Calculated properties

Formula & Space group & Case & Functional & Volume [Å^3/atom] & observed \\
\hline
NiTi & R$\bar{3}$m, no. 166 & - & DFT-PBE & 14 & NiTi (P21/m): volume 13.73 Å³/atom (diffraction) \\
BaSrZr2O6 & P4/mmm & - & DFT-PBEsol & 14 & - \\
BaO$_6$SnZr$_2$ & Amm2, no. 38 & - & DFT-PBE & 15 & - \\
Cd$_2$HgS$_3$ & P3m1, no. 156 & - & Stillinger-Weber (force field) & 25 & - \\
ZrTaCu2 & P4mm & at 2 GPa & DFT-PBE & 16 & - \\
In4AsSb3 & P-4m2 & - & DFT (LDA) & 32 & - \\
BiLiOS & P4/nmm, no. 129 & - & DFT (LDA) & 16 & - \\
BrCs$_2$I$_5$Ti & I4mm, no. 107 & - & DFT-PBEsol & 40 & - \\
Ge$_2$N$_2$O & Cmc2$_1$, no. 36 & biaxial ε$_∥$ = +2.4%, (100) plane & MACE-MPA-0 (machine-learned potential) & 15 & unstrained Ge2N2O (Cmc21): volume 13.68 Å³/atom (diffraction) \\
fcc Sb & Fm-3m & - & DFT-PBE & 27 & volume 24.49 Å³/atom (diffraction) \\
rutile SnO2 & P42/mnm & -0.8% uniaxial strain along [001] & DFT-PBEsol & 12 & unstrained SnO2 (P42/mnm): volume 11.97 Å³/atom (diffraction) \\
N$_3$NbTi$_2$ & Immm, no. 71 & biaxial ε$_∥$ = +1.5%, (001) plane & DFT-PBEsol & 10 & - \\